Calculated properties

monoclinic LiYC<sub>3</sub>Te<sub>2</sub> [P2<sub>1</sub>/m] / r2SCAN / volume 21.0 Å³ per atom
Cu2O [C2/m] / r²SCAN+U+rVV10 / shear modulus 11 GPa / Young's modulus 31 GPa [experiment: Cu2O (Cu2O type, Pn-3m): shear modulus = 10.35 GPa (Hill average from single-crystal elastic constants, ultrasonic pulse); Cu2O (Pn-3m): Young's modulus = 30.1 GPa]
Mg2SiO4 [Imma] / HSE06 / computed band gap 6.27 eV [experiment: Mg2SiO4 (forsterite, olivine, Pnma): band gap = 8.8 eV (approximate)]
orthorhombic Sr<sub>2</sub>MgPt<sub>2</sub> [Immm] / r2SCAN / shear modulus 30 GPa / Young's modulus 77 GPa
orthorhombic Ti<sub>4</sub>TaC<sub>2</sub>N<sub>3</sub> [Immm], dilute Cu impurity / r2SCAN / heat of solution of Cu 2.27 eV / heat of solution of Cu at saturation 2.27 eV / change of volume by one atom of Cu 0.9 Å³ / excess of the heat at saturation over that from the element 0.00 eV
orthorhombic Sr<sub>14</sub>Ni<sub>7</sub>O<sub>27</sub> [Immm] / r²SCAN+U / volume 13.1 Å³ per atom
As2Se3 [Pna21] / r²SCAN+D4 / net magnetic moment 0.00 μB per atom
cubic CuAu<sub>2</sub>Zn [Fm-3m] / r2SCAN / formation energy -0.15 eV per atom